Simulation summary

Q: What does GGA-PBEsol give for HfNi2Cu (I4/mmm)?
A: The E_form is -0.37 eV/atom.

Task: estimate the GGA-PBEsol result for ordered Mg0.5Cd0.5Te (P-4m2).
Answer: lowest Γ-point phonon frequency excluding acoustic modes (imaginary reported as negative) 33.29 cm^-1, average electronic part of the relative permittivity 6.962 and isotropically averaged refractive index n(λ → ∞) 2.639

Task: estimate the r²SCAN+D3(BJ) result for Al6P2AsSb3 (P3m1) (remark: without LO-TO splitting).
Answer: highest phonon wavenumber at q = 0 (without LO–TO splitting) 445 cm^-1

Task: estimate the PET-OMat-S+D3(BJ) (machine-learned potential) result for ordered Sn0.5Si0.5O2 (Cmmm).
Answer: average κL at 300 K 28.27 W m⁻¹ K⁻¹ and isotopically pure lattice thermal conductivity κ_pure at 300 K, averaged over x, y and z 29.37 W m⁻¹ K⁻¹

Task: estimate the HSE result for La2GaSi2 (P4/mbm).
Answer: cell volume per atom 24.2 A^3/atom

Q: What does MACE-MPA-0 (machine-learned potential) give for TaPtNi2 (I4/mmm)?
A: The cell volume per atom is 13.7 A^3/atom.

Q: What does r²SCAN give for HfGe2 (Fddd) (on the lattice of TiGe2)?
A: The mean distance to the closest neighbouring atom is 2.610 Å and the Hf-site bond length averaged over the 10 nearest neighbours is 2.790 Å.

Q: What does HISS+SOC give for La2PdSi (Amm2)?
A: The calculated band gap is 0.00 eV.

Task: estimate the r²SCAN result for Rh4As4SO3 (Cm).
Answer: lowest Γ-point phonon frequency excluding acoustic modes (imaginary reported as negative) 124.5 cm^-1

Q: What does PET-OMat-S (machine-learned potential) give for SrSnS2 (Pm)?
A: The lowest Γ-point phonon frequency excluding acoustic modes (imaginary reported as negative) is 65.57 cm^-1.

Q: What does GGA-PBEsol give for Pd8Te (I4/mmm)?
A: The C33 is 219.5 GPa, the C44 is 65.43 GPa, the isotropic Poisson ratio (VRH) is 0.398, the longitudinal sound speed in the polycrystalline material is 4.511 km/s, the shear sound speed (polycrystalline) is 1.855 km/s and the Debye characteristic temperature from elastic data is 252.5 K.

Q: What does GGA-PBEsol give for LuZrN2 (R-3m)?
A: The lowest Γ-point phonon frequency excluding acoustic modes (imaginary reported as negative) is 144.2 cm^-1, the phonon contribution to the basal-plane electrical resistivity at 300 K is 12.21 uOhm cm, the phonon contribution to the c-axis resistivity at 300 K is 11.75 uOhm cm, the electron-phonon coupling parameter is 0.436 and the average distance an electron travels between collisions at 300 K is 9.416 nm.

Task: estimate the r²SCAN result for Ag2ScF5 (Immm).
Answer: cell parameter a 4.023 Å, lattice constant b 5.645 Å, cell length c 10.17 Å, ρ 5.116 g/cm³, mean distance to the closest neighbouring atom 2.119 Å and shortest center-to-vertex distance in the F coordination polyhedron 2.006 Å

Q: What does r²SCAN give for Ba2CdIn2O6 (C2/m)?
A: The lowest Γ-point phonon frequency excluding acoustic modes (imaginary reported as negative) is -111.5 cm^-1, the average electronic part of the relative permittivity is 4.474 and the isotropically averaged refractive index n(λ → ∞) is 2.115.

When LiAlTe2 (I-42d) is measured, a = 6.351, c = 11.691 Å.
Task: estimate the r²SCAN result for chalcopyrite lithium aluminum telluride.
Answer: ρ 3.978 g/cm³, mean distance to the closest neighbouring atom 2.665 Å, cell parameter a 6.389 Å, cell length c 11.83 Å and Li-site bond length averaged over the 4 nearest neighbours 2.774 Å

Task: estimate the SevenNet-0 (machine-learned potential) result for B2AlInPAs3 (Cm).
Answer: K0 68 GPa